Simulation summary

HSE03 run on ordered Ge₀.₁₂₅Si₀.₈₇₅ [I4̄2m, tetragonal], +3% biaxial strain in the (001) plane, other dimensions held finished: calculated smallest direct gap = 0.919 eV
WC run on Cs₂AuI [P4/mmm, tetragonal] finished: calculated smallest direct gap = 2.687 eV
DFT (PBEsol) run on MgInAlSe2S2 [C2] finished: bulk modulus = 33 GPa
DFT (r2SCAN) run on ordered MgZn₀.₇₅Hg₀.₂₅As [P1, triclinic] finished: volume = 21 Å³ per atom
SevenNet-l3i5+D3(BJ) (machine-learned potential) run on CaZr₂TeO₈ [Cmmm, orthorhombic], +3% biaxial strain in the (001) plane finished: volume = 14 Å³ per atom
DFT (LDA) run on ordered In₀.₅Ga₀.₅Se [Cm, monoclinic] finished: calculated band gap = 0.7 eV
TPSS run on Al₂NP [Pmn2₁, orthorhombic] finished: calculated smallest direct gap = 0.314 eV
MACE-MPA-0 (machine-learned potential) run on Cd₂La₂CuAgP₄ [Cm, monoclinic] finished: shear modulus (Hill average) = 35.60 GPa, Young's modulus (Hill average) = 92.36 GPa, Poisson's ratio (Hill average) = 0.297, longitudinal speed of sound in a polycrystal = 4.547 km/s, transverse speed of sound in a polycrystal = 2.443 km/s, elastic Debye temperature = 288.9 K
HISS run on LaYMo₂N₆ [Amm2, orthorhombic], -2.25% biaxial strain in the (010) plane finished: calculated band gap = 1.8 eV
PET-OMat-S+D3(BJ) (machine-learned potential) run on 3R-MoS₂ [R3m, rhombohedral], +1.2% shear strain between [1-100] and [0001] (remark: without LO-TO splitting) finished: top optical phonon = 452 cm⁻¹ [lab value: unstrained MoS2 (P63/mmc): highest zone-centre phonon 470 cm⁻¹ (300 K, infrared reflectivity)]
DFT (r2SCAN) run on Ba₂ScAgO₄ [P4/mmm, tetragonal] finished: lowest optical phonon at the zone centre (negative if imaginary) = 78.14 cm⁻¹
hybrid DFT (HSE06) run on Zr8Co3Ni [P422] finished: energy of formation = -0.1 eV per atom
DFT (r2SCAN) run on Zr₂CrMn₂Fe [C2/m, monoclinic] (remark: doubtful) finished: energy of formation = -0.1 eV per atom
TM run on Nb2SO3 [Pm] (remark: doubtful: it includes the strain energy of another functional's geometry) finished: energy of formation = -2.0 eV per atom
SOGGA11-X run on BeO [P4₂/mnm, tetragonal] finished: onset of strong absorption (10 per μm) = 11.91 eV, reflectance at 589 nm = 4.838 %, refractive index at 589 nm = 1.564, extinction coefficient at 589 nm = 0.000, refractive index at 193 nm = 1.623, extinction coefficient at 193 nm = 0.000 [lab value: BeO (hexagonal, P63mc): refractive index 1.719 (293 K)]
GW (G₀W₀@HSE06) run on NaAgF₆ [R3̄, rhombohedral], -1% uniaxial strain along [1-100] finished: calculated smallest direct gap = 6.061 eV
DFT (r2SCAN) run on InFeB₂O₆ [R3̄, rhombohedral], -1% uniaxial strain along [11-20] (remark: not the ground state) finished: net moment = 0.5 μB per atom
DFT (PBEsol) run on antiperovskite Sr₃SnO, -1.2% biaxial strain in the (001) plane finished: energy relative to the unstrained cell = 2.689 meV/atom, mean in-plane stress, positive in tension = -1.402 GPa
rVV10 run on SeAs2O6F2 [P-3] finished: mean electron mass = 0.71 electron masses
HISS run on Sc₂AuIn [P4/mmm, tetragonal], at 0.5 GPa finished: volume = 21 Å³ per atom
hybrid DFT (HSE06) run on orthorhombic WP, +1% biaxial strain in the (010) plane finished: volume = 15 Å³ per atom [lab value: unstrained WP (Pnma): volume 14.39 Å³/atom (diffraction)]
PET-OMAD-S (machine-learned potential) run on PbZnSe2 [I-42d] (remark: doubtful: it relaxed to a cell whose proportions differ from the given one's by over 8%) finished: elastic constant C11 = 97.81 GPa, elastic constant C12 = 55.44 GPa, elastic constant C13 = 34.47 GPa, elastic constant C33 = 22.58 GPa, elastic constant C44 = 10.27 GPa
SevenNet-0 (machine-learned potential) run on Ni₃CuAl₄ [P4/mmm, tetragonal] finished: bulk modulus = 140 GPa
DFT (r2SCAN) run on La₃Zn₂Al [P4/mmm, tetragonal] finished: volume = 27 Å³ per atom